Computed values

crystal & space group & system & experiment & functional & remark & result \\
\hline
AuCuGa$_2$Te$_3$Se & Cm & - & - & r2SCAN meta-GGA & - & density 6.562 g/cm³; mean distance to the nearest neighbour 2.511 Å; lattice constant a 8.512 Å; lattice constant b 8.457 Å; lattice constant c 7.401 Å; β of the conventional cell 125.1 ° \\
Ni4Bi3PTe4 & P3m1 & - & - & optB88-vdW & - & calculated band gap 0.00 eV \\
Ba2SCl2 & P-3m1 & - & - & DFT-LDA & - & formation energy -2.52 eV per atom \\
Sr$_2$CdI$_6$ & P$\bar{3}$1m & - & - & DFT-LDA & without LO-TO splitting & highest zone-center phonon 150 cm⁻¹ \\
Li$_2$CdSiSe$_2$STe & Cm & - & - & r2SCAN meta-GGA & - & shortest distance from Te to its first shell of neighbours 2.515 Å; longest distance from Te to its first shell of neighbours 2.826 Å \\
Mg$_2$ScWS$_6$ & R3 & - & - & r2SCAN meta-GGA & - & formation energy -1.28 eV per atom \\
Mo$_6$RuNi & Pm$\bar{3}$ & - & - & HSE06 hybrid DFT & without LO-TO splitting & highest zone-center phonon 250 cm⁻¹ \\
CaScCo$_2$Pb$_2$ & P$\bar{3}$m1 & - & - & r2SCAN meta-GGA & - & formation energy -0.18 eV per atom \\
GeInSbSe & P3m1 & lattice parameters set to GeGaSbSe values & - & rev-vdW-DF2 & without LO-TO splitting & highest zone-center phonon 258 cm⁻¹ \\
IrPd & P4/mmm & - & - & N12 & - & lowest optical phonon at the zone centre (negative if imaginary) 168.1 cm⁻¹ \\
alpha-germanium monotelluride & R3m & - & formation enthalpy -33.5 kJ/mol, or -0.174 eV/atom & DFT-LDA & - & formation energy -0.07 eV per atom \\
D019 MoCo$_3$ & - & - & volume 11.69 Å³/atom (diffraction) & DFT (PBEsol) & - & volume 11.1 Å³ per atom \\
VMoSi$_2$ & Pmm2 & - & - & HSE06 hybrid DFT & doubtful: it includes the strain energy of another functional's geometry & formation energy -0.29 eV per atom \\
FeMn$_{2}$MoO$_{6}$ & R3, #146 & - & - & MACE-MPA-0 (machine-learned potential) & doubtful: it relaxed to a cell whose proportions differ from the given one's by over 8% & lowest optical phonon at the zone centre (negative if imaginary) 99.31 cm⁻¹ \\
ordered Ga$_{0.25}$Al$_{0.75}$P$_{0.75}$Sb$_{0.25}$ & Pmm2 & - & - & r2SCAN+D4 & doubtful & static dielectric constant 10.7 \\
Nb$_5$W & C2/m & - & - & PET-MAD-S 1.6 (machine-learned potential) & - & volume 17.8 Å³ per atom \\
orthorhombic-II hafnium dioxide & - & (001) biaxial strain, ε = -2.4% & unstrained HfO2 (monoclinic, P21/c): smallest direct gap 5.61 eV (powder, 300 K, diffuse reflectance) & evGW0@r2SCAN & - & calculated smallest direct gap 4.919 eV \\
BaAgAuS$_2$ & Cmme & - & - & DFT (PBEsol) & - & volume 22.2 Å³ per atom \\
nickel diantimonide & Fm$\bar{3}$m & lattice parameters set to PtSb$_2$ values & - & WC & - & calculated band gap 0.00 eV \\
SrCdCu$_4$O$_6$ & Pmm2 & (001) biaxial strain, ε = +2.4% & - & PBEsol+DMFT & - & calculated band gap 1.53 eV \\
ordered K$_{0.25}$Rb$_{0.75}$ClF & Amm2 & - & - & DFT (PBEsol) & doubtful & hole mass (harmonic mean over directions) 3.707 m_e \\
LuTaSe$_4$ & P2/c & -2% [010] uniaxial strain & - & PET-OMat-S (machine-learned potential) & without LO-TO splitting & highest zone-center phonon 258 cm⁻¹ \\
InGa & Fd-3m & - & - & PET-OMAD-S (machine-learned potential) & - & formation energy 0.08 eV per atom \\
Zr$_3$Sc$_3$Ru$_2$Rh$_4$ & I4/mmm & - & - & HSE06 hybrid DFT & without LO-TO splitting & highest zone-center phonon 307 cm⁻¹ \\
Na4SeS & P4/mmm & - & - & HSE06 hybrid DFT & doubtful: it includes the strain energy of another functional's geometry & energy of mixing from Na2S and Na2Se in the Fm-3m structure 4.541 meV/atom \\
MgAs$_2$ & I4$_1$22 & - & - & mTASK & - & hole mass (harmonic mean over directions) 0.465 m_e \\
PbZnS$_2$ & Pmn2$_1$ & under 1 GPa pressure & - & HSE06 hybrid DFT & - & calculated band gap 0.94 eV \\
NbFeCoSi & F-43m & - & - & HSE06 hybrid DFT & without LO-TO splitting & highest zone-center phonon 292 cm⁻¹ \\
Co$_4$Hf$_3$V & Im$\bar{3}$m & - & - & PET-OMat-S (machine-learned potential) & - & bulk modulus 148 GPa \\
K3RbCu2Sb2 & Pm & - & - & DFT-LDA & - & calculated smallest direct gap 1.133 eV \\
BeCd$_3$S$_2$Te$_2$ & R3m & - & - & DFT (PBEsol) & - & formation energy -0.49 eV per atom \\
CuAl$_3$P$_2$Se$_2$ & P$\bar{4}$m2 & (001) biaxial strain, ε = +1% & - & AM05 & - & calculated smallest direct gap 0.949 eV \\